Simulation summary

1. KNa₂TlBr₄ [R3̄m]: r2SCAN+rVV10 density 4.17 g/cm³, energy above competing phases 21 meV/atom, cohesive energy 3.05 eV/atom
2. anti-K2NiF4-type Ca₄Sb₂O: BEEF-vdW computed least direct gap 1.31 eV
3. GdGaAl [Imm2]: DFT (r2SCAN) volume 20.9 Å³ per atom
4. beryllium silicon nitride (BeSiN₂) [Cm]: hybrid DFT (HSE06) computed least direct gap 5.49 eV, density 3.27 g/cm³; vs experimental value: BeSiN2 (wurtzite, P63mc): density 3.24 g/cm³ (calculated from lattice parameters, X-ray)
5. Li2SiS3 [Cc]: r2SCAN+rVV10 magnetic moment 0.00 μB per atom
6. Sr₂ZrF₈ [I4̄2m]: DFT (r2SCAN) volume 15.6 Å³ per atom
7. lanthanum oxyiodide (LaOI) [R3̄m]: r2SCAN+rVV10 density 5.77 g/cm³, energy above competing phases 138 meV/atom, cohesive energy 5.81 eV/atom
8. LiFeF₄ [I4₁md]: hybrid DFT (HSE06) computed least direct gap 5.21 eV, density 3.52 g/cm³
9. wurtzite magnesium telluride: DFT (r2SCAN) density 3.73 g/cm³, energy above competing phases -526 meV/atom, cohesive energy 3.05 eV/atom; vs experimental value: density 3.85 g/cm³ (wurtzite); MgTe (phase not stated): cohesive energy 2.86 eV per atom (heats of formation)
10. beta-potassium bismuth sulfide: DD-RSH-CAM with spin-orbit coupling computed band gap 1.84 eV; vs experimental value: band gap 1.55 eV (powder, diffuse reflectance)
11. Gd₂Hf₃O₉ [P1]: DFT (PBE) density 9.22 g/cm³, energy above competing phases 45 meV/atom, cohesive energy 7.34 eV/atom
12. Heusler LuNi₂Sn: DFT (r2SCAN) density 10.66 g/cm³, energy above competing phases 45 meV/atom, cohesive energy 4.66 eV/atom, states at Fermi level 0.59 per eV per atom
13. NaNbSe₂ [R3m]: hybrid DFT (HSE06) computed band gap 0.99 eV
14. Na8ZrO6 [R-3]: DFT (r2SCAN) formation energy -1.89 eV per atom
15. bismuth niobate (BiNbO₄) [I4₁/a]: r2SCAN+rVV10 magnetic moment 0.00 μB per atom
16. zinc phosphorus trisulfide (Zn₂P₂S₆) [R3̄]: hybrid DFT (HSE06) computed least direct gap 3.61 eV
17. TiNbGe [P4/nmm]: DFT (r2SCAN) volume 16.4 Å³ per atom
18. Sc₂In₃Pb₃ [Pmmm]: DFT (r2SCAN) density 8.74 g/cm³, energy above competing phases 70 meV/atom, cohesive energy 3.22 eV/atom, states at Fermi level 0.48 per eV per atom
19. CoIrGa [P4/mmm]: DFT (PBEsol) computed band gap 0.00 eV
20. TiMn₂Ge₂ [I4/mmm]: DFT (PBE) magnetic moment 0.87 μB per atom
21. KNaCu₄P₂ [R3m]: hybrid DFT (HSE06) computed band gap 1.56 eV
22. Na2Co3F12 [P1]: r2SCAN+U formation energy -2.21 eV per atom
23. silver copper sulfide (AgCuS) [Cmcm]: DD-r2SCANH with spin-orbit coupling computed band gap 1.73 eV; vs experimental value: AgCuS (room-temperature orthorhombic (beta), Cmc21): band gap 1.25 eV (powder, 300 K, diffuse reflectance)
24. KWF₇ [Fmm2]: DFT (r2SCAN) computed band gap 3.90 eV
25. Ba2BiO4 [C2/m], no spin: DFT (r2SCAN) density 7.05 g/cm³, cohesive energy 4.77 eV/atom
26. Li₂BaTe₂ [P3̄m1]: DFT (PBE) volume 31.6 Å³ per atom
27. Fe₃Pd [P6₃/mmc]: DFT (r2SCAN) volume 13.1 Å³ per atom; vs experimental value: Fe3Pd (Pm-3m): volume 13.91 Å³/atom (diffraction)
28. Li₂Mn₃Zn₂As₄ [I4̄2m]: r2SCAN+rVV10 volume 18.6 Å³ per atom
29. K2HfTe3 [C2/m]: DFT (PBE) formation energy -0.98 eV per atom
30. Ta₂W₃N₄ [P6₃/mmc]: DFT (r2SCAN) bulk modulus 370 GPa
31. Rb₂AgHgF₆ [I4/m]: DFT (r2SCAN) computed least direct gap 1.07 eV
32. Gd2Rh3Ir [R-3m]: DFT (r2SCAN) largest atomic moment 7.12 μB, magnetisation 1.53 T, size of the spin polarisation at Fermi level 5 %, lead of parallel spins over the best other order 18 meV per magnetic atom